Formula	Symmetry	System	Functional	Remark	Result	lab value
L10 PtNi	-	(1 1 0) slab, 3.8 Å slab	MEAM (force field)	-	surface energy 2.16 J/m2	-
VMoC	I-4m2	-	PBEsol	-	bulk modulus 231 GPa	-
In2GaN3	Cm	-	PBE	-	mean distance from Ga to its 4 nearest neighbours 2.002 Å	-
trigonal SnSi₅C₆	P3m1, #156	N atom occupying a C lattice site (N_C) (site 6 of 6), 1 out of 24	HSEsol	-	computed widest gap near the Fermi level 1.436 eV; computed gap between filled and empty levels 0.000 eV	-
monoclinic HfZrS₄	C2/m, #12	-	PBE+D3(BJ)	-	computed smallest direct gap 0.726 eV	-
monoclinic ScGa₃Al₂N₆	Cm, #8	-	HSE06	-	computed widest gap near the Fermi level 4.044 eV; computed gap between filled and empty levels 4.044 eV	-
trigonal Al₃P₂As	P3m1, #156	(112̄0) slab, 9.8 Å slab	HSE06@PBE	-	computed band gap 1.57 eV	-
rhombohedral In₂NSb	R3m, #160	(112̄0) slab, 7.8 Å slab	PBEsol	-	surface energy 0.25 J/m2	-
monoclinic ScIn₂AlO₆	Cm, #8	-	r2SCAN+D3(BJ)-ATM	-	volume 11.7 Å³/atom	-
SbAsO4	-	F substituting for O (site 3 of 3) in a sheet, 1 in 16	r²SCAN	doubtful	electron affinity 4.90 eV	-
monoclinic ZrTaN₂	C2/m, #12	(0 1 0) slab, 7.6 Å slab	r²SCAN	-	density of states within about 0.2 eV of the Fermi level 0.497 states/eV per atom	-
fcc La	-	(0 0 1) slab, 7.7 Å slab	LDA	-	work function 2.99 eV	La (P63/mmc): work function = 3.5 eV (photoelectric measurement)
tetragonal TiTaCo₆	P4/mmm, #123	-	PBEsol	-	volume 11.2 Å³/atom	-
rhombohedral AlGaMgO₄	R3m, #160	(112̄0) slab, 6.3 Å slab	SCAN	doubtful: it includes the strain energy of another functional's geometry	surface energy 1.03 J/m2	-
In5GaSe4S2	Cm	sheet, 1 layer	HSE06@PBE	doubtful	ionization potential 6.42 eV	-
theta-Al2O3	C2/m	(001) surface, 16.4 Å film	LDA	-	electron affinity 4.13 eV	Al2O3 (phase not stated): electron affinity = 1.92 eV
monoclinic InPN₂O	Cm, #8	-	WC	doubtful: it includes the strain energy of another functional's geometry	formation energy -0.54 eV/atom	-
cubic SiSn	F4̄3m, #216	neutral interstitial Sn (Snᵢ), 32-atom supercell, Sn-rich conditions	PET-OMat-S (machine-learned potential)	-	formation energy 3.05 eV	-
MgCdTe2	P3m1	-	HSE06@PBE	-	computed smallest direct gap 2.035 eV	-
rhombohedral PtTe	R3̄m, #166	neutral interstitial Te (Teᵢ), 28-atom supercell, Te-rich conditions	PBE	doubtful: it includes the strain energy of another functional's geometry	formation energy 2.12 eV	-
trigonal Pd₂Te₂SeS	P3m1, #156	-	optB88-vdW	-	density of states within about 0.4 eV of the Fermi level 0.470 states/eV per atom	-
rhombohedral Li₂CdZnP₂	R3m, #160	(112̄0) slab, 4.2 Å slab	PBEsol	doubtful: it includes the strain energy of another functional's geometry	surface energy 0.57 J/m2	-
CoPdGe2	P21	(100) surface, 14.3 Å film	PBE	-	density of states within about 0.2 eV of the Fermi level 0.499 states/eV per atom	-
wurtzite GaAs	-	(101̄0) slab, 10.4 Å slab	PBE+D3(BJ)	-	electron affinity 3.91 eV	GaAs (cubic, F-43m): electron affinity = 4.07 eV
monoclinic Ti₆MoWC₂N₂	C2, #5	-	PBE+rVV10L	doubtful: it includes the strain energy of another functional's geometry	energy of mixing from Ti3WCN and Ti3MoCN in the Imm2 structure -0.414 meV/atom	-
hexagonal Na₃Ba₃Bi₂P	P6̄, #174	-	HSE03	doubtful: it includes the strain energy of another functional's geometry	energy of mixing from NaBaP and NaBaBi in the P-62m structure 22.90 meV/atom	-
trigonal AlBN₂	P3m1, #156	neutral vacancy on the Al sublattice (V_Al), referenced to the elemental phases, 36 atoms per supercell, biaxial ε_∥ = -1% in (0001)	PBEsol	-	formation energy 7.57 eV	-
tetragonal NiSi₃P₄	I4̄2m, #121	neutral antisite Ni on the Si sublattice (Ni_Si) (site 2 of 2), 32-site supercell	r²SCAN	-	mean outward shift of the defect site's first shell of neighbours -0.052 Å; largest shift of a host atom 0.065 Å	-
rhombohedral InGaSeTe	R3m, #160	free-standing 2D crystal, 3L	HSE06@PBE	doubtful	ionization potential 5.06 eV	-
trigonal PbBrI	P3m1, #156	free-standing 2D crystal, 2L	HSE06@PBE	doubtful	electron affinity 3.60 eV	-
trigonal Sb₂Cl₃I₃	P31m, #157	free-standing 2D crystal, 2L	PBE+D3(BJ)	-	mean distance to the nearest neighbour 2.818 Å; height between the outermost atoms 9.766 Å; mean spacing of the layers 6.474 Å	-
trigonal In₂AlP₂As	P3m1, #156	neutral antisite Al on the As sublattice (Al_As), 24-atom supercell, referenced to the pure elements	r²SCAN	doubtful: it includes the strain energy of another functional's geometry	formation energy 2.24 eV	-